DFT results

According to AM05, Hg2O5PbZn2 [C2/m, monoclinic] has a cell volume per atom of 13.1 Å³/atom.
At the DFT-PBEsol level, hcp Zn [P6_3/mmc, hexagonal] shows a cell volume per atom of 14.2 Å³/atom. Measurements on it find a volume of 15.21 Å³/atom (diffraction).
According to DFT-PBE, CuAl [P3m1] (on the lattice of AgAl) has an electronic density of states near the Fermi level (within about 0.2 eV) of 0.368 states/eV per atom.
At the rVV10 level, galena (PbS) [Fm-3m, cubic] shows a Voigt–Reuss–Hill shear modulus of 30.55 GPa, an isotropic Young's modulus in the Voigt–Reuss–Hill (VRH) scheme of 77.41 GPa and a Poisson's ratio (Hill) of 0.267. As measured, it has a shear modulus of 31.9 GPa (galena, single crystal, 298 K), a Young's modulus of 83.3 GPa (galena, isotropic mean value for mineral) and a Poisson's ratio of 0.267 (treated as isotropic solid).
According to PET-MAD-S 1.6 (machine-learned potential), Ag5F6Li [P-3m1, trigonal] (-1% biaxial strain in the (0001) plane) has an elastic strain energy of 0.504 meV atom⁻¹ and a half-trace of the in-plane stress tensor (compression negative) of -0.622 GPa.
According to HSE06@PBE, a free-standing 2D crystal of Bi2O4Sr (+1.5% biaxial strain in its plane) has a computed direct gap Eg,dir of 4.242 eV.
According to rigid-ion Morse (force field), Zr2TiGeO8 [Cm] (-3.6% biaxial strain in the (010) plane) (remark: doubtful: it relaxed to a cell whose proportions differ from the given one's by over 8%) has a cell volume per atom of 12.1 Å³/atom.
According to DFT (LDA), zinc blende AsGa has a Voigt–Reuss–Hill shear modulus of 45.75 GPa, an isotropic Young's modulus in the Voigt–Reuss–Hill (VRH) scheme of 113.9 GPa, an elastic stiffness constant C11 of 116.7 GPa, an elastic stiffness constant C12 of 53.36 GPa and an elastic stiffness constant C44 of 58.54 GPa. When AsGa (F-43m) is measured, the shear modulus is 46.6 GPa, the Young's modulus is 120.4 GPa (zincblende, isotropic polycrystal average), the C11 is 119 GPa (zincblende, 300 K, recommended value), the C12 is 53.72 GPa (β-ZnS type, single crystal, 298 K) and the C44 is 59.4 GPa (zinc blende).
At the DFT-HSE06 level, double perovskite AgBa2IO6 (at 6 GPa) shows a computed direct gap Eg,dir of 0.974 eV.
At the DFT-PBEsol level, BaBrNNa2 [P4/mmm, tetragonal] (+2% biaxial strain in the (110) plane) shows a lattice parameter a of 4.814 Å, a unit-cell parameter c of 5.496 Å, a theoretical density of 3.615 g/cc, an average distance from each atom to its closest neighbor of 2.665 Å, a shortest center-to-vertex distance in the Ba coordination polyhedron of 2.748 Å and a longest center-to-vertex distance in the Ba coordination polyhedron of 2.748 Å.
According to DFT-PBEsol, AlGaNSb [R3m, rhombohedral] has a formation energy per atom of 0.03 eV/atom.
According to DFT-PBE, macedonite (O3PbTi) (remark: doubtful: it relaxed to a cell whose proportions differ from the given one's by over 8%) has a formation energy per atom of -2.30 eV/atom. In experiments on it, the formation enthalpy is -1198.7 kJ/mol (macedonite, 298.15 K).
According to GW (G₀W₀@PBE), PdF2-type F2Mg has a computed direct gap Eg,dir of 10.86 eV. Experimentally, F2Mg (P42/mnm) has a band gap of 12.4 eV (reflectance).
According to DFT-PBE, Na3Ag2F5 [Immm] (+2% uniaxial strain along [001]) has a lattice parameter a of 3.347 Å, a b of 4.827 Å, a unit-cell parameter c of 17.80 Å, a theoretical density of 4.384 g/cc, an average distance from each atom to its closest neighbor of 2.374 Å and a shortest center-to-vertex distance in the Na coordination polyhedron of 2.313 Å.
According to PBE+D3(BJ), PtSe4Sn [P-3m1, trigonal] has a formation energy per atom of -0.36 eV/atom.
According to DFT-PBEsol, CdMgO6Zn4 [P3m1, trigonal] has a hole effective mass (harmonic mean over directions) of 0.545 m₀.